Calculated properties

Within PET-MAD-S 1.6+D3(BJ) (machine-learned potential), tetradymite-type Bi2Te2Se [R-3m] (remark: without LO-TO splitting) is found to have a maximum zone-center phonon frequency (no LO-TO splitting) of 150 cm-1. Experimentally, Bi2Te2Se (R-3m) has a highest zone-centre phonon of 154.7 cm⁻¹ (4 K, Raman scattering).
Within GGA-PBEsol, CsLiCdS2 [I-4m2] is found to have a lowest optical-branch frequency at the BZ center (negative for an imaginary mode) of 50.88 cm-1, a mean electronic dielectric constant ε∞ of 4.749, a zero-frequency electronic refractive index (directional average) of 2.179 and a birefringence (ne − no) of -0.141.
Within WC, Ag3PSe4 [P-43m] is found to have a computed bandgap of 0.00 eV.
Within LDA, Ti2MoVN4 [P3m1] is found to have an electronic density of states near the Fermi level (within about 0.2 eV) of 0.750 states/eV per atom and a max. atomic spin moment ms of 0.000 Bohr magnetons.
Within HSE06, Ta3Sn2PbSe6 [P-62m] is found to have a computed bandgap of 0.00 eV.
Within r²SCAN, Al3GaP2Sb2 [C2] is found to have a direction-averaged hole mass mh (harmonic mean) of 0.284 mₑ, a frequency of the highest optical mode at Γ in the computed cell of 421.2 cm-1 and a mixing energy relative to Al2PSb and Ga2PSb in the I-42d structure of 2.530 meV/atom.
L21 Co2FeIn was studied in GGA-PBEsol, where its electronic density of states near the Fermi level (within about 0.2 eV) equals 0.348 states/eV per atom, its mean Fermi velocity ⟨vF⟩ equals 5.476 10⁵ m/s, its spin polarization near the Fermi level equals 22.60 % and its max. atomic spin moment ms equals 2.839 Bohr magnetons.
LaCuO3 [R-3c] (+2.4% [11-20] uniaxial strain) was studied in MS2, where its electronic density of states near the Fermi level (within about 0.2 eV) equals 0.257 states/eV per atom.
Within r²SCAN, BaSrMg2SiGe [Imm2] is found to have an average distance d_avg from Ge to the 4 nearest atoms of 2.831 Å.
Within HSE06, NbW3Ru2C3 [P3m1] (remark: doubtful: it includes the strain energy of another functional's geometry) is found to have an enthalpy of formation of 0.08 eV/atom.
TaRu5Si4 [P4/mmm] was studied in HSEsol, where its cell volume per atom equals 12.6 Å³/atom.
Within r²SCAN, Pt3Cu [I4/mmm] is found to have a basal-plane ρe-ph at 300 K of 21.10 μΩ-cm, a phonon contribution to the c-axis resistivity at 300 K of 32.64 μΩ-cm, an electron-phonon coupling constant λ of 0.571 and an electron MFP at 300 K of 5.066 nm.
NaKHgTe [F-43m] was studied in GGA-PBEsol, where its incompressibility equals 20 GPa.
Within HSEsol, TiCoAgCu [P4mm] (pressurized to 2 GPa) is found to have an electronic density of states near the Fermi level (within about 0.2 eV) of 0.688 states/eV per atom and a mean Fermi velocity ⟨vF⟩ of 2.700 10⁵ m/s.
Within vdW-DF-cx, CaCu2InS4 [I-42m] (remark: without LO-TO splitting) is found to have a maximum zone-center phonon frequency (no LO-TO splitting) of 334 cm-1.
Within HSE06, MnPtSe4 [P-1] is found to have a computed bandgap of 0.00 eV.
Within r²SCAN, GaB3N3P [R3m] is found to have a direction-averaged hole mass mh (harmonic mean) of 0.348 mₑ.
MnPbAl2 [I4/mmm] (same cell size and shape as MnGaAl2) was studied in GGA-PBEsol, where its lowest optical-branch frequency at the BZ center (negative for an imaginary mode) equals 117.7 cm-1.
Within AM05, Cs2Li4Br5Cl [I-42m] (pressurized to 1 GPa) is found to have a computed bandgap of 4.81 eV.
Within HLE17, SrMoF6 [P312] is found to have a magnetic moment per atom of 0.25 μ_B/atom.
Within GGA-PBEsol, HfZr2VN4 [Pmmm] (same cell size and shape as HfZr2TiN4) (remark: doubtful) is found to have a magnetic moment per atom of 0.15 μ_B/atom.
TiAgAl [Immm] was studied in HSE06, where its computed bandgap equals 0.00 eV.
Within GGA-PBEsol, MoRu2Ni [P4/mmm] is found to have an electronic density of states near the Fermi level (within about 0.2 eV) of 0.682 states/eV per atom, a mean Fermi velocity ⟨vF⟩ of 4.511 10⁵ m/s, a Hill shear modulus of 158.7 GPa, a Hill Young's modulus EH of 405.6 GPa, a C11 of 470.1 GPa and a C12 of 194.1 GPa.
NbAg2 [P6/mmm] was studied in r²SCAN-L, where its electronic density of states near the Fermi level (within about 0.4 eV) equals 0.431 states/eV per atom.